DFT results

We ran r²SCAN on titanium nickel germanide (TiNiGe) [Pnma, orthorhombic] and found that its bulk modulus is 172 GPa. When silver aluminum sulfide (AgAlS₂) [P3m1, trigonal] is calculated with r²SCAN, the density is 4.51 g/cm³, the energy above competing phases is 75 meV/atom and the cohesive energy is 3.93 eV/atom. As measured, AgAlS2 (chalcopyrite, I-42d) has a density of 3.93 g/cm³ (298 K). When CaLa2Fe3Ru3Si6 [I-4m2] is calculated with r²SCAN, the magnetic moment is 0.00 μB per atom. When Ge₂WSe₇ [Pc, monoclinic] is calculated with r²SCAN+rVV10, the magnetic moment is 0.00 μB per atom. When barium gold gallium selenide (BaAuGaSe₃) [C2/m, monoclinic] is calculated with PET-MAD, harmonic, on a structure that the potential relaxed and DFT didn't, the lowest optical phonon at Γ (negative if imaginary) by a learned potential is 34 cm⁻¹, the highest phonon at Γ without the LO shift by a learned potential is 260 cm⁻¹, the lowest phonon among the waves that double the cell (negative if imaginary) by a learned potential is 21 cm⁻¹, the most imaginary phonon (negative, or 0 if there is none) by a learned potential is 0 cm⁻¹, the top of the phonon spectrum by a learned potential is 271 cm⁻¹ and the mean phonon frequency by a learned potential is 122 cm⁻¹. When Mo3Mn [Fm-3m] (double counting: fixed, bands: r2scan, kelvin: 600) is calculated with r²SCAN+DMFT at 600 K with a fixed double counting, paramagnetic, the paramagnet's gap by DMFT is 0.0 eV, the mass enhancement by DMFT is 1.44, the electronic heat capacity coefficient γ by DMFT, per formula unit is 14.4 mJ/(mol K²), the paramagnet's largest lasting local moment along one axis by DMFT is 0.77 μB and the largest instantaneous local moment along one axis by DMFT is 2.13 μB. We ran r²SCAN on the Y-Cu compound YCu₂ [Imma, orthorhombic] (NSP calculation) and found that its volume is 17.6 Å³ per atom. In experiments on YCu2 (Imma), the volume is 18.07 Å³/atom (diffraction). We ran GGA-PBEsol on Co2TaAl [Fm-3m] and found that its density is 10.60 g/cm³, its energy above competing phases is -18 meV/atom and its states at Fermi level is 0.35 per eV per atom. We ran r²SCAN on Co₂Ge₃S₈ [P4̄, tetragonal] and found that its largest atomic moment is 2.25 μB, its magnetisation is 0.00 T and its lead of parallel spins over the best other order is -125 meV per magnetic atom. We ran HSE on SnCd₂SiP₄ [I4̄, tetragonal] and found that its calculated band gap is 1.96 eV. When Fe₂GeO₅ [P2/m, monoclinic] (double counting: following, kelvin: 600) is calculated with PBEsol+DMFT at 600 K, paramagnetic, the paramagnet's gap by DMFT is 1.7 eV, the paramagnet's largest lasting local moment along one axis by DMFT is 4.74 μB and the largest instantaneous local moment along one axis by DMFT is 4.76 μB. We ran r²SCAN on Mg₄In₂O₈ [P2₁/c, monoclinic] and found that its volume is 10.5 Å³ per atom. When Ta₂O₇C [P2₁/c, monoclinic] is calculated with r²SCAN, the volume is 11.6 Å³ per atom. We ran r²SCAN on cubic MoC [Fm-3m] and found that its volume is 10.4 Å³ per atom. When the Pt-Ga compound PtGa₂ [I4₁/acd, tetragonal] is calculated with GGA-PBEsol, the density is 11.07 g/cm³, the energy above competing phases is 50 meV/atom and the states at Fermi level is 0.36 per eV per atom. We ran r²SCAN on SrNi5 [Cmcm] and found that its largest atomic moment is 0.73 μB, its magnetisation is 0.36 T, its size of the spin polarisation at Fermi level is 59 % and its lead of parallel spins over the best other order is 29 meV per magnetic atom. We ran r²SCAN on cesium lithium silicide (Cs₇LiSi₈) [Pa3̄, cubic] and found that its density is 3.19 g/cm³, its energy above competing phases is -10 meV/atom and its cohesive energy is 2.92 eV/atom. We ran HSE on strontium cadmium hafnium oxide (SrCdHf₂O₆) [P4₂/nmc, tetragonal] and found that its calculated band gap is 4.79 eV. We ran r²SCAN on scandium oxide (Sc₃O₄) [Cc, monoclinic] and found that its largest atomic moment is 0.06 μB, its magnetisation is 0.00 T and its lead of parallel spins over the best other order is 7 meV per magnetic atom. When lanthanum manganese hafnium oxide (LaMnHfO₅) [Pc, monoclinic] is calculated with r²SCAN+U, the largest atomic moment is 3.35 μB, the magnetisation is 0.00 T and the lead of parallel spins over the best other order is -4 meV per magnetic atom. We ran r²SCAN on Mn2Ga [I4/mmm] and found that its density is 6.85 g/cm³, its energy above competing phases is 51 meV/atom, its cohesive energy is 3.24 eV/atom and its states at Fermi level is 0.81 per eV per atom. We ran r²SCANh on RuCrSrBaO₆ [P6₃mc, hexagonal] and found that its band gap by r2SCANh is 1.70 eV and its excess of the least direct gap over the band gap by r2SCANh is 0.07 eV. When Rb6As2TeSe3S4 [P-1] is calculated with GW (G0W0 from r²SCAN), the calculated band gap is 3.42 eV. We ran r²SCAN on KTiTe2 [R-3m] (remark: the magnetic order is undecided) and found that its largest atomic moment is 0.96 μB, its magnetisation is 0.00 T, its size of the spin polarisation at Fermi level is 0.00 % and its lead of parallel spins over the best other order is 0.0 meV per magnetic atom.